First-principles data

IrAl3 (P6_3/mmc, no. 194), lithium at the iridium position (Li_{Ir}), with 12.5% lithium / LDA / DOS within ~0.4 eV of E_F: 0.271 states/eV per atom
AuAg15In4 (P4/mmm, no. 123), silicon at the indium position (Si_{In}) (site 2 of 2), 1 of 8 replaced / v2-sregTM / DOS within ~0.4 eV of E_F: 0.304 states/eV per atom
CaMg2Rh (Cmcm, no. 63), neutral magnesium monovacancy (V_{Mg}), 32-site supercell / HISS / DOS within ~0.4 eV of E_F: 0.382 states/eV per atom
Zr6MnIn2 (P-62m) / r2SCAN / DOS within ~0.4 eV of E_F: 1.029 states/eV per atom
tantalum disilicide (P3_212, no. 153) / LDA / DOS within ~0.4 eV of E_F: 0.300 states/eV per atom
GaAl2N2P (P3m1), C substituting for N (site 1 of 4), 25% C / MS2 / DOS within ~0.4 eV of E_F: 0.139 states/eV per atom
Zr4GaGeC2 (P-6m2, no. 187) / HSE06 / DOS within ~0.4 eV of E_F: 0.273 states/eV per atom
Ni5GaSe8 (I-4m2), neutral Ni vacancy (6-fold site), 28-atom cell / LDA / DOS within ~0.4 eV of E_F: 0.667 states/eV per atom
CsCl-type CoGa, tin at the gallium position (Sn_{Ga}), 1 of 16 replaced / LDA / DOS within ~0.4 eV of E_F: 0.662 states/eV per atom / near-E_F spin polarization: 1.52 % / M_tot per cell: 0.718 μ_B / maximum local spin moment: 0.052 μ_B
VAl12 (Im-3, no. 204), neutral aluminum self-interstitial (Al_{i}), 52-site supercell / HSE06 / DOS within ~0.4 eV of E_F: 0.356 states/eV per atom
AgCu9 (P4/m, no. 83) / PBEsol / DOS within ~0.4 eV of E_F: 0.279 states/eV per atom
TiAl3 (I4/mmm), Zr substituting for Ti (site 1 of 2), 12.5% Zr / SCAN / DOS within ~0.4 eV of E_F: 0.361 states/eV per atom
SrPdZnGe2 (I-4m2), In substituting for Pd, 1 in 5 / r2SCAN / DOS within ~0.4 eV of E_F: 0.277 states/eV per atom
V6RhCu (Pm-3, no. 200) / PBEsol / DOS within ~0.4 eV of E_F: 1.062 states/eV per atom
LiSr2Fe2N3 (C2/c, no. 15), neutral strontium monovacancy (V_{Sr}), 32-site supercell / PBEsol / DOS within ~0.4 eV of E_F: 0.324 states/eV per atom / near-E_F spin polarization: 3.54 % / M_tot per cell: 0.556 μ_B / maximum local spin moment: 1.623 μ_B
Ta2TiC3 (P-3m1, no. 164), chlorine at the carbon position (Cl_{C}) (site 4 of 4), 1 of 24 replaced / PBEsol / DOS within ~0.4 eV of E_F: 0.261 states/eV per atom
D019 Fe3Ge (P63/mmc) / PBEsol / DOS within ~0.4 eV of E_F: 0.869 states/eV per atom / near-E_F spin polarization: -22.19 % / maximum local spin moment: 2.094 μ_B [experiment: ordered moment = 2 μB (hexagonal kagome, Mn3Sn type, for Fe)]
SnTiNb2S8 (C2, no. 5), lithium at the tin position (Li_{Sn}), 1 of 4 replaced / vdW-DF3-opt2 / DOS within ~0.4 eV of E_F: 0.316 states/eV per atom
ordered W0.5Mo0.5S0.5Te1.5 (Pm, no. 6), neutral molybdenum monovacancy (V_{Mo}) (8-fold site), 24-site supercell / LDA / DOS within ~0.4 eV of E_F: 0.491 states/eV per atom
L12 CrPt3 / HSE03 / DOS within ~0.4 eV of E_F: 0.958 states/eV per atom / near-E_F spin polarization: 43.02 % / maximum local spin moment: 3.397 μ_B [experiment: ordered moment = 2.22 μB (for Cr, 300 K, ordered alloy)]
Ca4Mg3 (R-3, no. 148), neutral calcium monovacancy (V_{Ca}) (next to 2 Ca and 6 Mg), 28-site supercell / HISS / DOS within ~0.4 eV of E_F: 0.712 states/eV per atom
Mo4AlS8 (I-4m2, no. 119) / r2SCAN+D3(BJ) / DOS within ~0.4 eV of E_F: 0.409 states/eV per atom / near-E_F spin polarization: -18.82 % / maximum local spin moment: 0.189 μ_B
CaZnAl (C2/m) / BEEF-vdW / DOS within ~0.4 eV of E_F: 0.484 states/eV per atom
ScZrRuGa (P4mm, no. 99), neutral zirconium-on-gallium antisite (Zr_{Ga}), 32-site supercell / HSE06 / DOS within ~0.4 eV of E_F: 0.395 states/eV per atom